compound & space group & theory & result & observed \\
\hline
orthorhombic LuAgS2 & Pnma & r2SCAN with independent particles and HSE06's gap, where absorption reaches 1 per μm & photon energy at which absorption reaches 1 per μm 3.26 eV & - \\
tetragonal Cr5B3 & I4/mcm & DFT-r2SCAN & magnetic moment 0.00 μB/atom & - \\
1T-germanium(II) iodide & - & r2SCAN+rVV10 & volume 35.5 Å³/atom & GeI2 (P-6m2): volume = 32.94 Å³/atom (diffraction) \\
ScIn2GaO6 & Cm & the learned potential PET-MAD, at its own relaxed structure and not DFT's & volume in a learned potential, at its own relaxed structure 12.90 Å³ per atom; formation energy in a learned potential, at its own relaxed structures -2.323 eV per atom; energy above rivals in a learned potential, at its own relaxed structures 98 meV per atom & - \\